[PBE+U] Bi2FeNiO6 (R3, No. 146): atomic volume = 12.8 Å³/atom
[HSE06@PBE] In2S3 (R-3m), +1% uniaxial strain along [1-100]: computed bandgap energy = 1.18 eV; vs expt.: unstrained In2S3 (I41/amd): band gap 2.12 eV (powder, optical characterisation)
[PBE+D3(BJ)] HfTe2 (P-3m1, No. 164): density of electronic states g(E) within roughly 0.2 eV on either side of the Fermi level = 0.297 states/eV per atom, average Fermi velocity = 5.126 10⁵ m/s
[GGA-PBEsol] W3MoO12 (P4/mmm, No. 123) (remark: doubtful: the gap is so narrow that the bands may be inverted): direction-averaged hole mass m_h (harmonic mean) = 1.733 m_e
[GGA-PBEsol] RuSe2 (Pnnm, No. 58) (remark: without LO-TO splitting): highest phonon wavenumber at q = 0 (without LO–TO splitting) = 289 1/cm
[GGA-PBE] SiGe (I-4m2): computed direct gap E_g,dir = 0.578 eV
[MACE-MPA-0+D3(BJ) (machine-learned potential)] HfZrS4 (P-3m1, No. 164), under uniaxial strain of -3% in the [1-100] direction: energy difference ΔE with respect to the unstrained lattice = 9.033 meV per atom, tension-positive uniaxial stress = -4.366 GPa
[DFT-LDA] RbN2 (I4/mmm, No. 139), (100) in-plane biaxial strain of -0.75% (remark: without LO-TO splitting): highest phonon wavenumber at q = 0 (without LO–TO splitting) = 1957 1/cm
[DFT-LDA] Zr2TiMoSe8 (P2/m, No. 10): density of electronic states g(E) within roughly 0.4 eV on either side of the Fermi level = 0.478 states/eV per atom
[PET-OMat-S (machine-learned potential)] C15 CaPd2: atomic volume = 19.3 Å³/atom
[AM05] MnCoNi6 (P4/mmm, No. 123), +1.6% (001) biaxial strain, out-of-plane dimension fixed: magnetic moment per atom = 1.11 μB/atom
[GGA-PBE] LiCuMn4S8 (F-43m, No. 216): computed bandgap energy = 0.00 eV
[r2SCAN meta-GGA] Ba2HfRuO6 (Fm-3m), -0.75% uniaxial strain along [001]: density of electronic states g(E) within roughly 0.2 eV on either side of the Fermi level = 0.281 states/eV per atom, spin polarization near the Fermi level = -100 %, largest local magnetic moment (spin contribution) = 1.429 Bohr magnetons, energy difference ΔE with respect to the unstrained lattice = 0.832 meV per atom, tension-positive uniaxial stress = -2.301 GPa
[DFT-LDA] VSnS2Se2 (P3m1, No. 156), (0001) in-plane biaxial strain of +2%: magnetic moment per atom = 0.18 μB/atom
[r2SCAN meta-GGA] TaIr2WO8 (Cmm2, No. 35): enthalpy of formation = -1.79 eV per atom
[SevenNet-l3i5 (machine-learned potential)] In5Sc3N8 (P222, No. 16): atomic volume = 15.5 Å³/atom
[GGA-PBE] MnPtTe2 (P-3m1, No. 164), under uniaxial strain of +0.75% in the [11-20] direction: unit cell dimension a = 4.280 angstrom, c = 5.548 angstrom, ρ = 9.471 g/cc, average nearest-neighbor distance = 2.799 angstrom, shortest Mn nearest-neighbour distance = 2.774 angstrom, d_max from Mn to its first coordination shell = 2.826 angstrom
[GGA-PBE] Mg2Zn3O5 (R3m), at 4 GPa: direction-averaged hole mass m_h (harmonic mean) = 0.835 m_e
[LAK] AlNbO4 (P-4m2, No. 115): enthalpy of formation = -2.84 eV per atom
[LAK] rocksalt GeC, (001) in-plane biaxial strain of -3%: computed bandgap energy = 0.00 eV
[r2SCAN+D4] CdZn3Se2Te2 (Pm, No. 6), P = 1.5 GPa (remark: doubtful): direction-averaged hole mass m_h (harmonic mean) = 0.473 m_e
[MACE-MPA-0+D3(BJ) (machine-learned potential)] Sn3Ge5 (Pm, No. 6), strained +1.5% in shear between [100] and [010]: energy difference ΔE with respect to the unstrained lattice = 0.441 meV per atom, shearing stress = 0.352 GPa
[r2SCAN meta-GGA] CdZn4S5 (P3m1, No. 156): direction-averaged hole mass m_h (harmonic mean) = 0.676 m_e
[PET-OMAD-S (machine-learned potential)] Ta2Al3C4 (P6_3/mmc, No. 194): elastic tensor component C44 = 169.3 GPa, ν_VRH = 0.223, polycrystalline longitudinal elastic wave velocity v_l = 7.046 km s⁻¹, S-wave velocity of the polycrystalline material = 4.208 km s⁻¹, Debye temperature derived from elastic moduli = 623.0 K
[r2SCAN meta-GGA] Zr6CN3 (R3, No. 146), (0001) in-plane biaxial strain of -4.5%: out-of-plane strain ε_⊥ for the (0001) orientation = 3.239 %
[GFN1-xTB (tight binding)] Bi5SbSe4Te5 (Cm), +2.4% biaxial strain in the (001) plane, other dimensions held: energy difference ΔE with respect to the unstrained lattice = 9.172 meV per atom, mean biaxial stress (tension positive) = 2.011 GPa
[GGA-PBEsol] Al2Cu (I4/mmm), at 12 GPa: unit cell dimension a = 2.680 angstrom, c = 10.86 angstrom, ρ = 5.001 g/cc, average nearest-neighbor distance = 2.540 angstrom, shortest Al nearest-neighbour distance = 2.540 angstrom, d_max from Al to its first coordination shell = 2.791 angstrom; vs expt.: Al2Cu (θ', I4/mmm) at ambient pressure: a = 4.04, c = 5.8 Å (metastable precipitate in Al matrix); Al2Cu (θ, I4/mcm) at ambient pressure: density 4.36 g/cm³
[GGA-PBEsol] IrNiSi2 (Pmn2_1, No. 31): density of electronic states g(E) within roughly 0.2 eV on either side of the Fermi level = 0.173 states/eV per atom
[PBE+D3(BJ)] cubic LaAlO3 (remark: doubtful): direction-averaged hole mass m_h (harmonic mean) = 0.852 m_e
[GGA-PBE] Nd3NiGaS7 (P6_3, No. 173): enthalpy of formation = -1.77 eV per atom
[GGA-PBE] ZnTlGaO4 (R3m, No. 160), under uniaxial strain of +2% in the [11-20] direction: electron effective mass = 0.11 m_e
[r2SCAN meta-GGA] Fe2SnBiO6 (R3, No. 146): largest local magnetic moment (spin contribution) = 4.000 Bohr magnetons